r²SCAN+rVV10 run on Li2CdSiTe4 [I-42m] finished: magnetization M = 0.00 μB/atom
r²SCAN run on ZrCoGe [Pnma] finished: bulk modulus K = 149 GPa
r²SCAN run on Mn-Fe-Co compound Mn4FeCo3 [Immm] finished: magnetization M = 0.00 μB/atom
r²SCAN run on Sc-Mg-Ag compound ScMg2Ag [F-43m] finished: cell volume per atom = 20.0 Å³ per atom
r²SCAN, against HSE06's band edges run on Cu2ZnSiTeSe3 [Cm], platinum atom occupying a copper lattice site (PtCu) finished: defect acceptor level above the valence band edge = 0.82 eV, deepest defect transition level, from the nearer of the VBM and CBM = 0.52 eV
r²SCAN+rVV10 run on potassium tantalum nickel selenide K2TaNiSe4 [C2/c], neutral tantalum vacancy (VTa), under tantalum-rich conditions finished: E_f = 3.91 eV
r²SCAN+U+rVV10 run on sodium nickel oxide Na2Ni3O5 [P-1] finished: bulk modulus K = 135 GPa
r²SCAN run on hafnium tantalum oxide Hf3TaO [Pm-3m], (211)-oriented surface finished: surface energy σ = 2.22 J/m^2
r²SCAN+rVV10 run on half-Heusler TiPtSn [F-43m] finished: modulus of elasticity in shear = 64 GPa, Young modulus = 169 GPa
r²SCAN run on Hf-Ta-Mo compound HfTa4Mo5 [P4/mmm] finished: magnetization M = 0.00 μB/atom
optB86b-vdW run on BiTeSe4 [P2/m] finished: energy barrier for interlayer sliding = 1.53 meV/Å^2, sliding energy barrier (higher value if there are two interlayer gaps) = 1.53 meV/Å^2
r²SCAN+rVV10 run on titanium tin sulfide TiSnS3 [Pnma] finished: bulk modulus K = 36 GPa
r²SCAN, against HSE06's band edges run on CaFe2O4-type SrY2O4, magnesium atom occupying an yttrium lattice site (MgY) finished: defect acceptor level above the valence band edge = 1.09 eV, deepest defect transition level, from the nearer of the VBM and CBM = 1.09 eV
a hydrogen-like model (on r²SCAN+rVV10's band mass) run on strontium bismuth oxide Sr4Bi2O [I4mm], yttrium atom occupying a strontium lattice site (YSr) (remark: a hydrogen-like estimate) finished: E_C − E_D = 0.01 eV, deepest defect transition level, from the nearer of the VBM and CBM = 0.01 eV
HSE06 run on indium gallium sulfide InGaS3 [P61] finished: calculated E_g (direct) = 3.21 eV, calculated E_gap with SO coupling = 3.17 eV, density = 3.84 g/cc, energy relative to competing phases = -17 meV atom⁻¹ [measured: band gap 2.73 eV (imaging spectroscopic ellipsometry)]
GGA-PBEsol run on Sr-Tl compound Sr5Tl3 [I4/mcm], (102)-oriented surface finished: workfunction = 2.92 eV